1. C4H4N2O3 (#2), pressure: 3 GPa: r2SCAN+D4 volume 8 Å³/atom; vs observed: C4H4N2O3 (P-1) at ambient pressure: volume 9.08 Å³/atom (150 K, diffraction)
2. GaCrB2O6 (#148): PET-OMat-S (machine-learned potential) lowest optical phonon at the zone centre (negative if imaginary) 217.5 cm⁻¹
3. SrHfO3 (I4/mcm), on the lattice of SrTiO3: DFT-PBEsol mean distance to the nearest neighbour 2.070 Å, mean distance from the Hf site to its 6 nearest neighbours 1.988 Å
4. AlGa2Te4 (#42): rVV10 density of states within about 0.4 eV of the Fermi level 0.230 states/eV per atom
5. Ni5PdFe2 (#55), +0.5% equibiaxial strain in (001): DFT-PBEsol longest distance from Fe to its first shell of neighbours 2.627 Å, strain normal to the (001) plane -0.608 %
6. SnCo8 (#139), FM state: MGGAC density of states within about 0.4 eV of the Fermi level 0.566 states/eV per atom, spin polarisation near the Fermi level -47.70 %, largest spin moment on one atom 1.778 μB
7. Pd2Nb5 (#139): rMS-RPBEl calculated band gap 0.0 eV
8. FeIrLuB2 (#119): DFT-PBEsol formation energy -0.6 eV/atom